First-principles data

formula & symmetry & system & theory & remark & maximum zone-center phonon frequency (no LO-TO splitting) [cm-1] & expt. \\
\hline
cubic ZrHf$_3$ & #221 & - & SOGGA & without LO-TO splitting & 156 & - \\
trigonal In$_6$PAs$_4$Sb & #156 & - & PET-OMat-S (machine-learned potential) & without LO-TO splitting & 283 & - \\
Mg2CdZnSe4 & Cm & - & r²SCAN & without LO-TO splitting & 299 & - \\
orthorhombic Na$_2$RbH$_3$ & #71 & +0.75% uniaxial strain along [001] & r²SCAN & without LO-TO splitting & 889 & - \\
orthorhombic strontium peroxide & #63 & - & LDA & without LO-TO splitting & 931 & SrO2 (I4/mmm): highest zone-centre phonon 865 cm⁻¹ (powder, Raman) \\
tetragonal MoTa$_2$V & #123 & - & PBEsol & without LO-TO splitting & 263 & - \\
rock-salt PbSe & Fm-3m & - & PET-OMAD-S (machine-learned potential) & without LO-TO splitting & 50 & zone-centre TO phonon 44 cm⁻¹ (300 K) \\
orthorhombic Pb$_2$RbCsCl$_6$ & #31 & - & r²SCAN & without LO-TO splitting & 225 & - \\
zincblende magnesium telluride & - & +2.4% uniaxial strain along [001] & r²SCAN & without LO-TO splitting & 240 & unstrained MgTe (phase not stated): zone-centre TO phonon 235 cm⁻¹ (300 K, Raman spectroscopy) \\
orthorhombic Mo$_3$WC$_4$ & #25 & - & MACE-MPA-0 (machine-learned potential) & without LO-TO splitting & 587 & - \\
rhombohedral Sn$_4$Se$_3$Te & #166 & -0.75% biaxial strain in the (0001) plane & PET-OMat-S (machine-learned potential) & without LO-TO splitting & 156 & - \\
α-quartz silica & - & +2.25% shear strain between [1-100] and [0001] & HSE06 & without LO-TO splitting & 1188 & unstrained SiO2 (P3221): highest zone-centre phonon 1157 cm⁻¹ (1.5 K, infrared reflectivity fit) \\
orthorhombic yttrium indium oxide & #33 & on the lattice of BiInO3 & r²SCAN & without LO-TO splitting & 526 & unstrained YInO3 (P63cm): highest zone-centre phonon 611 cm⁻¹ (powder, 295 K, Raman) \\
trigonal Co$_3$Fe$_2$Ge & #164 & -2% uniaxial strain along [0001] & r²SCAN & without LO-TO splitting & 294 & - \\
tetragonal tungsten trioxide & #129 & +4.5% shear strain between [001] and [110] & HSE06 & without LO-TO splitting & 1078 & - \\
orthorhombic Bi$_2$Sr$_2$Se$_7$ & #74 & - & r²SCAN & without LO-TO splitting & 179 & - \\
orthorhombic GeSi$_4$C$_5$ & #44 & - & PET-OMAD-S (machine-learned potential) & without LO-TO splitting & 866 & - \\
BaN4SrTi2 & P4mm, tetragonal & - & r²SCAN & without LO-TO splitting & 810 & - \\
tetragonal HfTiSb & #139 & - & PBEsol & without LO-TO splitting & 228 & - \\
tetragonal Tl$_3$CuAs$_2$Se$_2$ & #115 & - & PET-OMat-S (machine-learned potential) & without LO-TO splitting & 171 & - \\
tetragonal AlCs$_2$H$_5$ & #123 & - & SevenNet-0 (machine-learned potential) & without LO-TO splitting & 1438 & - \\
trigonal NaCsPH & #156 & at 1 GPa & r²SCAN & without LO-TO splitting & 2252 & - \\
orthorhombic Hf$_2$Ti$_2$CN$_3$ & #44 & - & PBEsol & without LO-TO splitting & 678 & - \\
ZrSn2S4Se2 & P3m1 & - & HSE06+D3(BJ) & without LO-TO splitting & 365 & - \\